DFT results

TaMnIrAl (space group F-43m)
functional: SevenNet-l3i5 (machine-learned potential)
remark: without LO-TO splitting
top optical phonon: 248 cm⁻¹

potassium gallium oxide (K₃GaO₃) (space group C2/m, no. 12), substitutional rubidium on the potassium site (6-fold site), site fraction 1/12
functional: DFT (r2SCAN)
remark: doubtful: it includes the strain energy of another functional's geometry
substitution energy: 0.2 eV

tin selenide (SnSe₂), two-dimensional structure
functional: DFT (PBEsol)
electron affinity: 5.2 eV

full-Heusler Co₂ZrGa (space group Fm3̄m, no. 225), (110) slab, 6.3-Å-thick slab
functional: DFT (r2SCAN)
remark: doubtful
work function: 4.0 eV

thiospinel MgCr₂S₄
functional: hybrid DFT (HSE06)
calculated widest gap near the Fermi level: 2.190 eV
calculated gap between filled and empty levels: 2.190 eV
largest spin moment on one atom: 2.896 μB

LiGe (space group I41/amd), (001) surface, 5.7 Å film
functional: DFT (PBEsol)
surface energy: 0.5 J/m²

Si₅C₂Ge₃ (space group Cm, no. 8)
functional: DFT (PBEsol)
lattice constant a: 6.142 Å
lattice constant b: 3.548 Å
lattice constant c: 15.24 Å

wurtzite GaP, (112̄0) slab, 7.7-Å-thick slab
functional: HSE06@PBE
calculated smallest direct gap: 2.586 eV
experiment: GaP (wurtzite, P63mc): band gap = 2.13 eV (nanostructure, 4 K)

zinc telluride (ZnTe), (110) slab, 10.9-Å-thick slab
functional: RPBE+D3(BJ)
remark: doubtful: it includes the strain energy of another functional's geometry
surface energy: 0.6 J/m²
experiment: surface energy = 0.56 J/m² ((110) face, fracture energy, fracture experiments)

LiBiCl₂Br₂ (space group Cmmm, no. 65), neutral lithium monovacancy, simulation box of 24 atoms
functional: revPBE+D3(BJ)
largest spin moment on one atom: 0.134 μB

BAs, substitutional oxygen on the arsenic site in a sheet, site fraction 1/16
functional: MACE-MPA-0 (machine-learned potential)
substitution energy: -2.1 eV

ZrCuSiAs (space group P4/nmm), neutral As interstitial, 32-atom cell, from the pure elements
functional: rev-vdW-DF2
remark: doubtful: it includes the strain energy of another functional's geometry
defect formation energy: 4.1 eV

hafnium niobium carbide (HfNbC₂) (space group R3̄m, no. 166), substitutional boron on the carbon site, site fraction 1/14
functional: DFT (PBE)
density of states within about 0.4 eV of the Fermi level: 0.307 states/eV per atom

t-ZrO₂, (100) slab, 5.4-Å-thick slab
functional: DFT (PBEsol)
electron affinity: 2.3 eV
experiment: ZrO2 (phase not stated): electron affinity = 2.5 eV

intermetallic AuCuSn₂ (space group P3̄m1, no. 164), (112̄0) slab, 4.3-Å-thick slab
functional: DFT (PBE)
mean distance to the nearest neighbour: 2.640 Å
distance between the film's outermost nuclei: 2.404 Å
shortest distance between two atoms: 2.630 Å

tungsten molybdenum silicide (W₂MoSi₆), slab model of the (001) surface, t_film ≈ 10 Å, surface ∥ parent {100}_tet, Hf replacing the outermost W
functional: DFT-LDA
remark: doubtful
work function: 4.5 eV

Ga₃PAs₂ (space group P3m1, no. 156)
functional: DFT (PBEsol)
lattice constant a: 3.950 Å
lattice constant c: 9.678 Å

CaNiZnP2 (space group I-4m2)
functional: rVV10
density of states within about 0.4 eV of the Fermi level: 0.421 states/eV per atom

Cr₃Te₂Se (space group P6̄m2, no. 187)
functional: SevenNet-l3i5 (machine-learned potential)
volume: 22 Å³ per atom

tantalum niobium carbide (TaNb₂C₃) (space group P3̄m1, no. 164), (101̄0) slab, 8.2-Å-thick slab
functional: PET-MAD-S 1.6 (machine-learned potential)
surface energy: 3.5 J/m²

intermetallic PtPb₄ (space group P4/nbm, no. 125), (100) slab, 10.0-Å-thick slab
functional: DFT (r2SCAN)
work function: 4.0 eV

Y3ScHfZrO10 (space group Cm)
functional: DFT (PBE)
mean electron mass: 0.61 electron masses

CsK₃Li₂La₂Cl₁₂ (space group P4̄m2, no. 115)
functional: PET-OMat-S (machine-learned potential)
remark: doubtful: the cell and its end members may not have kept one structure
energy of mixing from Cs2LiLaCl6 and K2LiLaCl6 in the Fm-3m structure: 0.506 meV/atom

tetragonal HfO₂, neutral native hafnium interstitial, Hf-rich environment, 24 atoms per supercell
functional: DFT (PBEsol)
remark: doubtful: it includes the strain energy of another functional's geometry
defect formation energy: 4.1 eV